First-principles data

1. orthorhombic NiMg$_{2}$O$_{3}$ (space group Immm): TM maximum local spin moment 1.547 μB
2. monoclinic NiVSc$_{2}$O$_{6}$ (space group P2$_{1}$/c): DFT-PBEsol (remark: doubtful: two programs disagree under PBEsol) maximum local spin moment 1.299 μB
3. tetragonal InMn$_{2}$CuS$_{4}$ (space group I$\bar{4}$2m), lattice parameters set to CuMn$_{2}$InSe$_{4}$ values: DFT (LDA) maximum local spin moment 4.668 μB
4. monoclinic VAlCl$_{4}$I$_{2}$ (space group C2/m): CAM-B3LYP maximum local spin moment 1.871 μB
5. orthorhombic CuSrO$_{2}$, -2% axial strain in the [010] direction: HISS maximum local spin moment 0.763 μB, strain energy per atom 2.453 meV per atom, uniaxial tensile stress (negative in compression) -2.879 GPa
6. GeMn2F6 (space group P-31m): hybrid DFT (HSE06) maximum local spin moment 4.645 μB
7. Cr2AlInSe6 (space group Cm), spins ferromagnetic: DFT (LDA) maximum local spin moment 2.795 μB
8. alpha-O (space group C2/m), (100)-plane biaxial strain: -4.5%, cell clamped out of plane: HSE06+D3(BJ) maximum local spin moment 0.835 μB
9. orthorhombic CuK$_{2}$C$_{2}$O$_{6}$ (space group Fdd2), at 6 GPa: HLE16 maximum local spin moment 0.472 μB
10. tetragonal TiCuF$_{6}$ (space group I4/m): hybrid DFT (HSE06) maximum local spin moment 0.875 μB
11. trigonal Mn$_{2}$PbF$_{6}$ (space group P$\bar{3}$1m): hybrid DFT (HSE06) maximum local spin moment 4.642 μB
12. UPtGa5 (space group P4/mmm): PBEsol+SOC (remark: not the ground state; doubtful) maximum local spin moment 0.629 μB; vs measured: ordered moment 0.25 μB (for U)
13. Cs3FeO4 (space group I4/mmm): PBEsol+SOC maximum local spin moment 2.883 μB, maximum on-site orbital magnetic moment (absolute value) 0.003 μB
14. rhombohedral CoRhTiGe (space group R3m), +1.6% (0001) biaxial strain: DFT (r2SCAN) maximum local spin moment 1.586 μB
15. trigonal FeLiNa$_{2}$H$_{6}$ (space group P$\bar{3}$m1), ↑↑↓: LDA (VWN) maximum local spin moment 1.018 μB
16. Cr2Se2ClI (space group Pmm2), +3% biaxial strain in the (001) plane: HSE12s maximum local spin moment 3.234 μB
17. rhombohedral TiMnCl$_{6}$ (space group R$\bar{3}$): DFT (LDA) maximum local spin moment 4.255 μB
18. trigonal GaFeRbF$_{6}$ (space group P312), shear strain of +1.2% between the [0001] and [1$\bar{1}$00] directions: rSCAN maximum local spin moment 3.617 μB
19. CsKUBr6 (space group F-43m), +1.5% biaxial strain in the (111) plane: PBEsol+SOC maximum local spin moment 1.646 μB, maximum on-site orbital magnetic moment (absolute value) 3.026 μB
20. triclinic C$_{14}$H$_{8}$Fe$_{2}$N$_{6}$O$_{4}$S$_{4}$ (space group P$\bar{1}$), at 4 GPa: rVV10 maximum local spin moment 0.991 μB
21. BaOsF6 (space group R-3): HISS maximum local spin moment 1.274 μB
22. Ni2ZrSnO6 (space group R3), spins alternating (0001) planes: HLE17 maximum local spin moment 1.546 μB
23. trigonal PtSn$_{2}$VS$_{8}$ (space group P$\bar{3}$m1), opposite spins on successive (0001) layers: rev-vdW-DF2 maximum local spin moment 1.181 μB, total energy referenced to the ferromagnetically initialised calculation -1.37 meV per V atom
24. rhodochrosite (manganese carbonate) (space group R-3c): DFT-PBEsol maximum local spin moment 4.450 μB; vs measured: ordered moment 5 μB (calcite, for Mn)